Simulation summary

Formula & Symmetry & Case & Theory & Remark & Result & expt. \\
\hline
nickel niobium germanide NiNbGe$_2$ & P4/nmm & spin-unpolarized & DFT-PBEsol & - & total energy relative to the FM-initialised calculation 5.04 meV per Ni atom & - \\
barium magnesium oxide BaMg$_3$O$_4$ & Cmmm & - & DFT-PBEsol & doubtful & harmonic mean of the directional hole effective masses 1.040 m_e & - \\
Mo-Cu compound Mo$_5$Cu & C2/m & - & DFT-HSE06 & - & formation energy from the elements 0.4 eV per atom & - \\
AlIn$_3$P$_2$Sb$_2$ & P3m1 & -1% (10$\bar{1}$0) biaxial strain & DFT-r2SCAN & - & mean atomic volume 28 Å³/atom & - \\
Sr-Ni-Sn compound Sr$_2$Ni$_6$Sn & C2/m & uniaxial [100] strain of -1% & DFT-PBEsol & - & average DOS within approximately ±0.2 eV of the Fermi level 0.859 states/eV per atom; energy relative to the unstrained structure 0.335 meV/atom; longitudinal stress in uniaxial tension (+) or compression (−) -0.751 GPa & - \\
CoFe3Ni4 & P4/mmm & +4.5% shear strain between [100] and [001] & DFT-r2SCAN & - & average DOS within approximately ±0.2 eV of the Fermi level 0.599 states/eV per atom; electron spin polarization in an energy window around E$_F$ -59.57 %; largest atomic spin magnetic moment 3.025 μB & - \\
Nb2MoIr & Fm-3m & - & SOGGA11 & - & K$_0$ 230 GPa & - \\
Mo$_{10}$B$_4$AsP & I422 & - & r2SCAN+D3(BJ) & - & calculated VBM–CBM gap 0.0 eV & - \\
Ni$_3$As$_2$SnP$_5$ & P2$_1$/m & - & DFT-PBE & - & net magnetic moment μ 0.0 μB per atom & - \\
rock-salt GaTe & Fm-3m & +1% uniaxial strain along [110], other dimensions held & DFT-r2SCAN & - & ⟨d$_{NN}$⟩ 2.930 Å; d$_{min}$(Ga–first shell) 2.930 Å; distance from Ga to its farthest first-shell neighbor 2.945 Å & - \\
iron tin germanide Fe$_3$SnGe & R$\bar{3}$m & parallel spins & DFT-PBEsol & - & mean atomic volume 14 Å³/atom & - \\
IrGe & P21/c & - & TASK & - & calculated VBM–CBM gap 0.0 eV & IrGe (Pnma): band gap 0 eV (a metal, no gap) \\
Pt4Ag2InGa & P4/mmm & +1% biaxial strain in the (001) plane & PET-MAD-S 1.6 (machine-learned potential) & - & mean atomic volume 16 Å³/atom & - \\
Al$_6$Se$_5$S & P3m1 & at p = 2 GPa & revPBE0 & - & calculated E$_g$ (direct) 3.858 eV & - \\
1T-PtS$_2$ & - & - & rVV10 & doubtful: the gap is so narrow that the bands may be inverted & harmonic mean of the directional hole effective masses 0.659 m_e & - \\
Mo4AlGeC2 & P-6m2 & - & vdW-DF3-opt2 & - & average DOS within approximately ±0.2 eV of the Fermi level 0.565 states/eV per atom & - \\
ZrP & P63/mmc & - & DFT-PBEsol & - & mean atomic volume 19 Å³/atom & ZrP (Fm-3m): volume 18.30 Å³/atom (diffraction) \\
magnesium cadmium zinc selenide Mg$_2$CdZn$_2$Se$_5$ & I$\bar{4}$m2 & - & WC & - & stiffness matrix element C13 50.74 GPa; stiffness matrix element C33 68.95 GPa; stiffness matrix element C44 22.90 GPa; ν$_H$ 0.365; longitudinal sound velocity v$_l$ (polycrystalline) 4.205 km s⁻¹; S-wave velocity of the polycrystalline material 1.938 km s⁻¹ & - \\
Pb$_4$GeS$_4$Se & R3m & - & DFT-r2SCAN & - & mean atomic volume 26 Å³/atom & - \\
Al-Ni compound AlNi & C2/m & +1.5% (001) biaxial strain & MEAM (force field) & doubtful: it relaxed to a cell whose proportions differ from the given one's by over 8% & mean atomic volume 13 Å³/atom & unstrained AlNi (Pm-3m): volume 11.96 Å³/atom (diffraction) \\
PtPdV6Si4 & Pm & - & DFT-r2SCAN & - & d$_{avg}$ (V site to first-shell neighbours) 2.712 Å & - \\
CaC2N2S2 & C2/c & - & DFT (LDA) & doubtful & harmonic mean of the directional hole effective masses 1.226 m_e & - \\
BaMg2LaFe & P4/mmm & +2% biaxial strain in the (001) plane & LAK & - & average DOS within approximately ±0.2 eV of the Fermi level 0.806 states/eV per atom & - \\
strontium silicide Sr$_2$Si$_3$ & Cmcm & -1.2% (001) biaxial strain & DFT-r2SCAN & - & lattice parameter a 4.717 Å; cell parameter along the b axis 25.38 Å; lattice constant c 4.061 Å; D$_{calc}$ 3.546 g/cc; ⟨d$_{NN}$⟩ 2.733 Å; d$_{min}$(Si–first shell) 2.336 Å & unstrained Sr2Si3 (phase not stated): density 3.197 g/cm³ (X-ray) \\
Ag8Cu & P-3m1 & - & SevenNet-l3i5 (machine-learned potential) & - & stiffness matrix element C44 20.56 GPa; ν$_H$ 0.387; longitudinal sound velocity v$_l$ (polycrystalline) 3.614 km s⁻¹; S-wave velocity of the polycrystalline material 1.553 km s⁻¹; θ$_D$ from the mean sound velocity 201.5 K & - \\
strontium hafnium platinum oxide Sr$_2$HfPtO$_6$ & Fm$\bar{3}$m & - & DFT-r2SCAN & - & median optical transition energy 7.490 eV & - \\
C$_4$Cl$_6$ & C2/m & - & TASK & - & harmonic mean of the directional hole effective masses 2.366 m_e & - \\
BaSrCo4P8 & P4/mmm & at 3 GPa & SOGGA & - & average DOS within approximately ±0.4 eV of the Fermi level 0.549 states/eV per atom & - \\
Co-Ni compound Co$_3$Ni & I4/mmm & - & TM & doubtful: it includes the strain energy of another functional's geometry & formation energy from the elements 0.0 eV per atom & - \\
Fe-Pt-Ga compound FePt$_2$Ga & P4/mmm & - & PET-OMat-S (machine-learned potential) & - & K$_0$ 137 GPa & - \\
indium zinc iodide InZnI$_3$ & C2/m & - & TM & doubtful: it includes the strain energy of another functional's geometry & formation energy from the elements -0.6 eV per atom & - \\
YGa3 & Pm-3m & - & PET-OMAD-S (machine-learned potential) & - & lowest Γ-point phonon frequency excluding acoustic modes (imaginary reported as negative) 86.33 cm^-1 & - \\